{"compound": "ZnTl3AsSe4", "space_group": "P1", "system": "+0.5% (001) biaxial strain", "method": "HSEsol", "calculated lowest direct band-gap energy E_dir [eV]": 0.682}
{"compound": "Cu2AlInO4", "space_group": "R-3m", "method": "HSE06", "calculated lowest direct band-gap energy E_dir [eV]": 3.058, "G_VRH [GPa]": 50.34, "E_Hill [GPa]": 136.2, "elastic tensor component C11 [GPa]": 209.5, "elastic tensor component C12 [GPa]": 92.13, "elastic tensor component C13 [GPa]": 102.6}
{"compound": "Mg2AsN3", "space_group": "Cmc21", "system": "shear strain of +2.25% between the [100] and [001] directions", "method": "DD-r²SCANH", "calculated lowest direct band-gap energy E_dir [eV]": 5.036, "median ħω of optical transitions [eV]": 10.32}
{"compound": "SiO2", "space_group": "P6322", "system": "uniaxially strained by -0.8% along [11-20]", "method": "DSH", "calculated lowest direct band-gap energy E_dir [eV]": 10.63, "median ħω of optical transitions [eV]": 19.34, "observed": "unstrained SiO2 (P42/mnm): optical gap = 8.75 eV (single crystal, 290 K, optical absorption threshold)"}
{"compound": "B-type Y2O3", "method": "evGW0@PBEsol", "calculated lowest direct band-gap energy E_dir [eV]": 6.120, "observed": "Y2O3 (Ia-3): band gap = 5.6 eV (approximate)"}
{"compound": "Ba3V2O8", "space_group": "R-3m", "system": "+2% (0001) biaxial strain", "method": "r²SCANh", "calculated lowest direct band-gap energy E_dir [eV]": 5.263, "observed": "unstrained Ba3V2O8 (R-3m): optical gap = 3.57 eV (powder, diffuse reflectance edge)"}
{"compound": "Mg2SnSiN4", "space_group": "I-4", "system": "-3% (001) biaxial strain", "method": "r²SCAN+D3(BJ)", "calculated lowest direct band-gap energy E_dir [eV]": 2.989}
{"compound": "Cu2GaInO4", "space_group": "P-3m1", "method": "HSE06", "calculated lowest direct band-gap energy E_dir [eV]": 3.011}
{"compound": "In3Ga3AsP5", "space_group": "Pm", "method": "HSE06", "calculated lowest direct band-gap energy E_dir [eV]": 1.720, "harmonic average of the effective mass of holes over crystal directions [m_e]": 0.266}
{"compound": "Mg7Se5Te2", "space_group": "R3m", "system": "+2% uniaxial strain along [11-20]", "method": "PBEsol+D3", "calculated lowest direct band-gap energy E_dir [eV]": 1.537}
{"compound": "Sn2ZrPbO6", "space_group": "P4mm", "system": "7.5 GPa", "method": "WC", "calculated lowest direct band-gap energy E_dir [eV]": 2.262}
{"compound": "C2H6IAs", "space_group": "Pbca", "method": "HSE06+D3", "calculated lowest direct band-gap energy E_dir [eV]": 3.947}
{"compound": "SrZrSO6", "space_group": "P312", "method": "HSE06", "calculated lowest direct band-gap energy E_dir [eV]": 4.125}
{"compound": "Cu2CdSiS4", "space_group": "Pmn21", "system": "+1.5% biaxial strain parallel to (010), zero out-of-plane strain", "method": "r2SCAN", "calculated lowest direct band-gap energy E_dir [eV]": 1.282, "observed": "unstrained Cu2CdSiS4 (orthorhombic, Pmn21): band gap = 2.45 eV"}
{"compound": "ZnSnAsP", "space_group": "I212121", "system": "uniaxially strained by +2.4% along [100]", "method": "GLLB-SC", "calculated lowest direct band-gap energy E_dir [eV]": 0.744}
{"compound": "Ca2TiO4", "space_group": "P4122", "method": "DD-RSH-CAM", "calculated lowest direct band-gap energy E_dir [eV]": 6.563}